Calculated properties

At the HISS level, PdV$_8$ (I4/mmm) (pressure: 3 GPa) shows a calculated band gap of 0.00 eV.

At the GGA-PBEsol level, Co$_3$MnB$_2$ (Fmm2) shows a calculated band gap of 0.00 eV.

At the HSE level, MgZrF6 (Fm-3m) shows a calculated band gap of 9.19 eV.

At the B3PW91 level, ZnAg$_2$SiSe$_4$ (I-42m) (at the lattice parameters of Ag$_2$ZnSiS$_4$) shows a calculated band gap of 2.23 eV.

At the RS-DDH level, Fr2KYI6 (#225) (in the Fr2KYBr6 lattice) shows a calculated band gap of 4.95 eV.

According to HSE, half-Heusler HfRhSb (F-43m) has a calculated band gap of 1.50 eV.

At the HSE level, VMo$_4$ZrN$_6$ (R3) shows a calculated band gap of 0.00 eV.

According to HSE, Rb2LiIrI6 (P-3m1) has a calculated band gap of 2.65 eV.

According to SCAN, monoclinic ZrO$_2$ (P2$_1$/c) has a calculated band gap of 4.13 eV. Experimentally, it has a band gap of 5.5 eV.

According to LDA, ReNb$_2$ZrS$_8$ (P3m1) has a calculated band gap of 0.00 eV.

At the r2SCAN+D3(BJ)-ATM level, Al$_3$InCd$_2$O$_8$ (R-3m) shows a calculated band gap of 2.50 eV.

According to WC, CaGeTeSe (P2/m) has a calculated band gap of 1.27 eV.